{"compound": "Na2PdSe2", "space_group": "Cmc21", "system": "(021) surface", "method": "r2SCAN+rVV10", "surface energy σ [J/m^2]": 0.50}
{"compound": "NaLa(CO₃)₂", "space_group": "Pmc2₁", "method": "r2SCAN+rVV10", "crystallographic density D_x [g/cm³]": 3.85, "energy above the lowest-energy combination of other phases [meV atom⁻¹]": 35, "cohesive energy E_c [eV/atom]": 6.11}
{"compound": "gallium aluminum nitride Ga₂AlN₃", "space_group": "Cmc2₁", "measured": "Ga2AlN3 (alloy, P63mc): band gap = 4.09 eV (film, photoluminescence peak)", "method": "HSE06 hybrid DFT", "theoretical energy gap [eV]": 4.02}
{"compound": "SmFe₂Al intermetallic", "space_group": "Pmma", "system": "(001) slab", "method": "r2SCAN meta-GGA", "electron work function [eV]": 3.37}
{"compound": "Mn₃SiC", "space_group": "R3̄m", "method": "PBEsol+DMFT at 600 K with a fixed double counting", "magnetic-ion character at the poorer band edge in DMFT, set to 0 if gapless or if a wide band determines the gap [%]": 0.00, "DMFT lasting moment m averaged over the Mn sites [μB]": 1.89}
{"compound": "zirconium gallium nitride Zr₂GaN", "space_group": "P6₃/mmc", "method": "the RPA on formation and cohesion (on r2SCAN's orbitals)", "RPA atomization energy per atom [eV/atom]": 6.07}
{"compound": "Ca₂OI₂", "space_group": "Ibam", "method": "the RPA on formation and cohesion (on r2SCAN's orbitals)", "RPA atomization energy per atom [eV/atom]": 3.92, "random-phase-approximation (RPA) formation energy [eV/atom]": -2.34}
{"compound": "La₂Mn₂O₃Se₂", "space_group": "I4/mmm", "method": "r2SCAN meta-GGA", "magnetization μ_0M (r2SCAN) [T]": 0.00}